DFT results

Formula & Symmetry & lab value & Method & Remark & Formation energy per atom [eV atom⁻¹] \\
\hline
NaV2O4 & C2/c & - & DFT-LDA & - & -2.6 \\
B2 ZrRu & Pm-3m, #221 & formation enthalpy = -137 kJ/mol (calorimetry) & DFT (PBE) & - & -0.7 \\
A15 V3Sn & Pm-3n & formation enthalpy = -66.9 kJ/mol (cubic, 298 K) & vdW-DF-cx & - & -0.1 \\
orthorhombic CuGeO3 & - & - & DFT (PBEsol) & - & -1.2 \\
Pr2Te4O11 & C2/c, #15 & - & HSE06 hybrid DFT & - & -1.8 \\
Tl4Ta2S11 & P-1, #2 & - & rVV10 & - & -0.6 \\
ZrIrSn & P-62c, #190 & - & HSE06 hybrid DFT & - & -0.9 \\
tetragonal PdS & - & formation enthalpy = -75 kJ/mol & r2SCAN-L & - & -0.4 \\
La5Si3 & I4/mcm, #140 & - & optB88-vdW & - & -0.6 \\
inverse Heusler Fe2CoGa & - & - & revPBE & - & -0.1 \\
YNiSb & F-43m & - & PBE+D3 & - & -0.9 \\
CoF2 & P42/mnm & formation enthalpy = -692 kJ/mol, or -2.391 eV/atom (single crystal, 298 K) & r2SCAN+D4 & - & -2.3 \\
L12 TaRh3 & Pm-3m, #221 & - & LAK & - & -0.6 \\
tetragonal scheelite BiVO4 & - & - & PBE0 & - & -2.0 \\
rutile NiF2 & P4_2/mnm, #136 & formation enthalpy = -157.2 kcal/mol (298 K) & DFT (PBEsol) & - & -1.6 \\
GdPt & Pnma, #62 & formation enthalpy = -218.6 kJ/mol (powder, direct synthesis calorimetry) & optB86b-vdW & - & -1.2 \\
LiCaAlF6 & P-31c & - & vdW-DF3-opt2 & - & -3.7 \\
OsGe2 & C2/m & - & r2SCAN+rVV10, corrected for spin-orbit coupling & - & -0.1 \\
alpha-GeS & - & formation enthalpy = -69 kJ/mol (orthorhombic) & r2SCAN+D3 & D3 may have made this false & -0.3 \\
Cs2HgSe2 & Pbam, #55 & - & r2SCAN+D4 & - & -1.0 \\
matlockite-type BaClF & - & - & revPBE+D3 & - & -3.4 \\
Pb2NbO2(SeO3)2Cl & P21 & - & PBE+D3 & D3 may have made this false & -1.5 \\
USi3 & Pm-3m, #221 & formation enthalpy = -31.6 kcal/mol (298 K) & revTPSS & - & -0.5 \\
Bi2CdS4 & C2/m & - & HSE06, corrected for spin-orbit coupling & - & -0.4 \\
RhSn2 & I4/mcm, #140 & - & vdW-DF2 & - & -0.2 \\
BiO(IO3) & Pca2_1, #29 & - & r2SCAN+D4 & - & -0.8 \\
GdIr2 & Fd-3m, #227 & formation enthalpy = -210 kJ/mol (powder, direct synthesis calorimetry) & r2SCAN0 & - & -0.9 \\
CaZnOS & P6_3mc, #186 & - & PBE+D3 & - & -1.9 \\
chalcopyrite CuGaSe2 & I-42d & formation enthalpy = -316.6 kJ/mol, or -0.8203 eV/atom & PBE0 & - & -0.6 \\
beta-Ga2Se3 & - & Ga2Se3 (phase not stated): formation enthalpy = -406 kJ/mol & DFT (PBE) & - & -0.6 \\
tetragonal Nb5Ge3 & - & - & optB88-vdW & - & -0.4 \\
SbO2 & Pna21 & formation enthalpy = -907.5 kJ/mol for Sb2O4 (cervantite, 298.15 K) & DFT (PBEsol) & - & -1.4 \\